First-principles data

Crystal & Space group & System & Theory & Remark & Result & experiment \\
\hline
omega-phase titanium & - & (0001) facet, 13.0 Å thick layer & spline MEAM (force field) & - & surface energy 1.98 J m⁻² & Ti (phase not stated): mean surface energy 1.69 J/m² (solid-vapor, at the melting point) \\
Fe$_2$Co & Fmmm, No. 69 & (010) facet, 7.9 Å thick layer & PBEsol & - & calculated VBM–CBM gap 0.00 eV & - \\
Hf$_2$ZrS$_6$ & R$\bar{3}$, No. 148 & two-dimensional structure, 1L nanosheet & LDA & - & electron affinity 5.42 eV & - \\
iron palladium & P6$_3$/mmc, No. 194 & neutral vacant iron site, supercell size: 36 atoms & PBEsol & - & average outward displacement of the defect's nearest neighbors 0.009 Å; max. displacement of host atoms 0.081 Å & - \\
NiRu3Si8 & Pm-3m & - & r²SCAN & doubtful: it includes the strain energy of another functional's geometry & mixing energy relative to NiSi$_2$ and RuSi$_2$ in the Fm$\bar{3}$m structure -50.28 meV atom⁻¹ & - \\
B2 GdAg & Pm$\bar{3}$m, No. 221 & - & LAK & - & V/N 26.1 Å³/atom & volume 24.11 Å³/atom (diffraction) \\
Ti$_3$VO$_8$ & C2/m, No. 12 & neutral vacant oxygen site (site 1 of 3), supercell size: 36 atoms & PBE & - & net spin magnetic moment per cell 5 μ_B; largest on-site spin moment 1.347 μ_B & - \\
ordered Ge$_{0.5}$Si$_{0.5}$O$_2$ & P2$_1$, No. 4 & (001) facet, 21.4 Å thick layer & HSE06@PBE & - & valence band maximum below the vacuum level 9.54 eV & - \\
InCr3O4Cl4 & Pmm2 & - & LDA+U & - & orientationally averaged effective hole mass (harmonic average) 1.061 m₀; largest on-site spin moment 2.981 μ_B & - \\
strontium chromate & P2$_1$/c, No. 14 & - & PBEsol & - & ΔE$_f$ -2.47 eV atom⁻¹ & formation enthalpy -1435 kJ/mol (monoclinic) \\
Sn$_6$Ge$_3$Si$_5$ & P1, No. 1 & neutral tin antisite on the silicon site (next to 2 Si and 2 Sn), vs. pure elements, 28 atoms/cell & PBE & - & formation energy E$_f$ 0.15 eV & - \\
AgCuIn$_4$ & I422, No. 97 & neutral vacant indium site, vs. pure elements, 24 atoms/cell & MACE-MPA-0 (machine-learned potential) & - & formation energy E$_f$ 0.50 eV & - \\